Calculated properties

Compound & Space group & System & Functional & Remark & Result & observed \\
\hline
TaSi2 & P3212, No. 153 & K replacing Ta (K_Ta), 1/9 substitution & r2SCAN & - & energy of substitution 6.96 eV & - \\
mullite-type Bi2Al4O9 & - & As replacing O (As_O) (site 3 of 4), 1/18 substitution & PBEsol & - & energy of substitution 7.61 eV & - \\
MgYPdAu(1 1 0) & F-43m, No. 216 & film thickness 4.8 Å & r2SCAN & - & workfunction 3.17 eV & - \\
α′-Ga2S3 & Cc, No. 9 & Al replacing Ga (Al_Ga) (site 1 of 2), 1/16 substitution & LDA & doubtful: it includes the strain energy of another functional's geometry & energy of substitution -1.00 eV & - \\
ScCo2ZnGe2 & P-3m1, No. 164 & - & MACE-MPA-0 (machine-learned potential) & - & arithmetic mean of the Voigt and Reuss shear moduli 53.58 GPa; Hill-averaged Young's modulus 138.7 GPa; elastic tensor component C11 229.2 GPa; elastic tensor component C12 90.18 GPa; elastic tensor component C13 67.83 GPa; elastic tensor component C33 139.4 GPa & - \\
CrSbSe(0 0 1) & P213, No. 198 & film thickness 9.4 Å & HSE06 & - & EA 4.73 eV & - \\
Mg3Au2Zn4 & C2/m, No. 12 & Li replacing Zn (Li_Zn) (next to 2 Au, 6 Mg and 2 Zn), 1/16 substitution & PBEsol & - & energy of substitution -0.22 eV & - \\
RuIr2Si2(11-20) & P-3m1, No. 164 & film thickness 11.9 Å & vdW-DF-C09 & doubtful: it includes the strain energy of another functional's geometry & specific surface energy 2.71 J/m² & - \\
Ti3Cu4Si2(10-10) & P-62m, No. 189 & film thickness 5.2 Å & HISS & - & theoretical E_gap 0.00 eV & - \\
CsCl-type ScZn & - & - & r2SCAN & - & mean atomic volume 18.5 Å^3/atom & volume = 18.80 Å³/atom (diffraction) \\
SrRh6SbAs3 & P-6m2, No. 187 & neutral antisite Sb on the Rh sublattice (Sb_Rh) (11-fold site), 33-site supercell & HSE06 & - & DOS near EF (about ±0.4 eV) 0.381 states/eV per atom & - \\
PdAu3Al & C2/m, No. 12 & neutral vacant Pd site (Va_Pd), 30-site supercell, all Δμ = 0 relative to the elemental phases & MACE-MPA-0 (machine-learned potential) & - & energy of formation 1.24 eV & - \\
CuGaW2O8 & C2/c, No. 15 & Zn replacing Ga (Zn_Ga), 1/4 substitution & DD-RSH-CAM & - & theoretical E_LUMO − E_HOMO 2.404 eV; total spin magnetic moment of the cell 1 μB; maximum local spin moment 0.913 μB & - \\
Sn2NiF6 & P-3 & (10-10) surface, 10.1 Å film & PBEsol+DMFT & - & maximum PM-phase persistent d-shell moment 1.938 μB; maximum instantaneous local moment of a d shell 1.954 μB & - \\
Zr4TaNb3N8 & Amm2, No. 38 & neutral vacant Nb site (Va_Nb) (site 1 of 3), 32-site supercell & r2SCAN & - & DOS near EF (about ±0.4 eV) 0.369 states/eV per atom & - \\
K2SiAs2 & Ibam, No. 72 & Se replacing As (Se_As), 1/12 substitution & HSE06 & - & energy of substitution -0.06 eV & - \\
Sr4Ag & Fdd2 & (110) surface, 10.4 Å film & MS-PBEl & doubtful: it includes the strain energy of another functional's geometry & specific surface energy 0.39 J/m² & - \\
Ir3PtGa4 & P4/mmm, No. 123 & - & r²SCAN+SOC & - & DOS near EF (about ±0.4 eV) 0.242 states/eV per atom & - \\
BaCu2Sb2Se6 & P-1 & (010) surface, 6.8 Å film & r2SCAN & - & ionisation energy 5.37 eV & - \\
SnSi4CGe4 & I-4m2, No. 119 & B replacing C (B_C), 1/5 substitution & PBEsol & - & DOS near EF (about ±0.4 eV) 0.168 states/eV per atom & - \\
MgPd4As2 & P1 & neutral Pd interstitial, 28-atom cell, from the pure elements & PBEsol & - & energy of formation 0.06 eV & - \\
CaYAgAl(1 1 0) & F-43m, No. 216 & film thickness 5.1 Å & HSE06 & - & workfunction 3.18 eV & - \\
Y3SbO6 & R-3, No. 148 & - & r2SCAN & doubtful & direction-averaged hole mass mh (harmonic mean) 2.148 m_e & - \\
Sc6Ge2PTe3 & C2/m, No. 12 & - & PBEsol & - & B0 78 GPa & - \\